Calculated properties

[SevenNet-l3i5 (machine-learned potential)] cubic Cr4GaSe8 in F-43m, No. 216: volume = 21.8 Å³ per atom
[MS2] zinc blende GaAs: volume = 23.0 Å³ per atom [experiment: volume 22.59 Å³/atom (diffraction)]
[PET-OMat-S (machine-learned potential)] tetragonal Ti4Ru5Ni in P4/mmm, No. 123, -0.5% biaxial strain in the (110) plane: energy relative to the unstrained cell = 0.796 meV/atom, mean in-plane stress, positive in tension = -1.837 GPa
[PBEsol] hexagonal KSn2AsBr2 in P-6m2, No. 187: elastic constant C44 = 18.75 GPa, Poisson's ratio (Hill average) = 0.318, longitudinal speed of sound in a polycrystal = 3.196 km/s, transverse speed of sound in a polycrystal = 1.652 km/s, elastic Debye temperature = 177.5 K
[PET-OMat-S (machine-learned potential)] rhombohedral Sc2YGa2N5 in R3m, No. 160: lowest optical phonon at the zone centre (negative if imaginary) = 62.74 cm⁻¹
[PBE+U] ZnCuRh4O8 in F-43m, -3.6% biaxial strain in the (111) plane: density of states within about 0.4 eV of the Fermi level = 0.384 states/eV per atom, energy relative to the unstrained cell = 21.78 meV/atom, mean in-plane stress, positive in tension = -7.824 GPa
[EAM (force field)] orthorhombic TiAl3 in Cmmm, No. 65 (remark: without LO-TO splitting): highest zone-center phonon frequency = 299 cm⁻¹
[vdW-DF-cx] tetragonal HfTiC2O8 in I-4m2, No. 119, at 1.5 GPa: hole mass (harmonic mean over directions) = 1.951 m_e
[LDA] CdAl2HfO6 in P-3m1, +3% biaxial strain in the (0001) plane: energy relative to the unstrained cell = 14.22 meV/atom, mean in-plane stress, positive in tension = 6.921 GPa
[revPBE] orthorhombic Fe2RuNiB2 in Fmm2, No. 42: density of states within about 0.2 eV of the Fermi level = 0.792 states/eV per atom, spin polarisation near the Fermi level = -29.24 %, largest spin moment on one atom = 2.125 μB
[PBE] LiAgGeS3 in P21, +2% biaxial strain in the (001) plane: longest distance from Li to its first shell of neighbours = 2.553 Å, strain normal to the (001) plane = -1.778 %
[LDA] orthorhombic LiBiZr2O6 in Pmm2, No. 25: volume = 13.7 Å³ per atom
[r²SCAN] Ni2PCl in P3m1: net magnetic moment = 0.21 μB per atom
[PET-OMat-S (machine-learned potential)] beta-cristobalite SiO2 in Fd-3m, No. 227: volume = 17.3 Å³ per atom [experiment: volume 15.04 Å³/atom (diffraction)]
[r²SCAN] monoclinic Sc2In3B3N8 in Pm, No. 6: hole mass (harmonic mean over directions) = 0.638 m_e
[r²SCAN] C40 CrSi2 in P6_222, No. 180, at 3 GPa (remark: without LO-TO splitting): highest zone-center phonon frequency = 501 cm⁻¹ [experiment: CrSi2 (P6222): highest zone-centre phonon 456 cm⁻¹ (the highest Raman-active mode, at 295 K, by Raman spectroscopy, on a single crystal)]
[PBE+SOC] orthorhombic FeSb2 in Pnnm, No. 58 (remark: doubtful): density of states within about 0.2 eV of the Fermi level = 0.384 states/eV per atom
[PBEsol] cubic LiLu2Pt in Fm-3m, No. 225, -0.8% uniaxial strain along [001]: density = 11.73 g/cm³, mean distance to the nearest neighbour = 2.939 Å, shortest distance from Pt to its first shell of neighbours = 2.939 Å, longest distance from Pt to its first shell of neighbours = 2.939 Å, mean transverse strain = 0.243 %
[RPBE] trigonal LaYO3 in P-3m1, No. 164: volume = 15.6 Å³ per atom
[PBE+U] trigonal CaCuFeF6 in P-31c, No. 163: largest spin moment on one atom = 4.320 μB
[PBE+U] tetragonal NaLiMnF4 in P4_122, No. 91: net magnetic moment = 0.00 μB per atom
[MACE-MPA-0 (machine-learned potential)] cubic AlN in F-43m, No. 216, +2.4% uniaxial strain along [111]: energy relative to the unstrained cell = 7.301 meV/atom, uniaxial stress, positive in tension = 9.160 GPa
[PET-OMAD-S+D3(BJ) (machine-learned potential)] GaAlN2 in Cm, Cm order with 50% unlike pairs: energy relative to the Cm order with 56% unlike pairs = 1.004 meV/atom
[LDA] hexagonal ZrSeTe in P-6m2, No. 187, +1% uniaxial strain along [11-20] (remark: doubtful): density of states within about 0.2 eV of the Fermi level = 0.397 states/eV per atom
[LDA] tetragonal Ti2TaRu3 in P4/mmm, No. 123: lattice constant a = 3.046 Å, lattice constant c = 9.226 Å, density = 11.25 g/cm³, mean distance to the nearest neighbour = 2.635 Å
[HSE06] orthorhombic PVO4 in Cmmm, No. 65, on the lattice of PNbO4 (remark: doubtful: the k-mesh, or the interpolation on it, may be too coarse): largest spin moment on one atom = 1.006 μB [experiment: PVO4 (Cmcm): ordered moment 0.8 μB (for V, at 2 K, by neutron diffraction, on a powder)]
[LDA] wurtzite CdTe in P63mc: lowest optical phonon at the zone centre (negative if imaginary) = 27.66 cm⁻¹
[LDA] Pb3Si7 in I-4m2: density of states within about 0.2 eV of the Fermi level = 0.336 states/eV per atom
[SCAN] cubic Pb2HfTiO6 in Fm-3m, No. 225: formation energy = -2.71 eV per atom
[PBE+D3(BJ)] orthorhombic AlB7N8 in Cmm2, No. 35, -1% uniaxial strain along [001]: lattice constant a = 5.204 Å, lattice constant b = 12.94 Å, lattice constant c = 4.434 Å, density = 2.388 g/cm³, mean distance to the nearest neighbour = 1.462 Å, shortest distance from N to its first shell of neighbours = 1.386 Å
[PBE] orthorhombic NbWO4 in Cmmm, No. 65: bulk modulus = 257 GPa
[HSE06] MoSnSe4, atomically thin sheet (remark: doubtful: this k-mesh is coarse for a metal): work function = 5.36 eV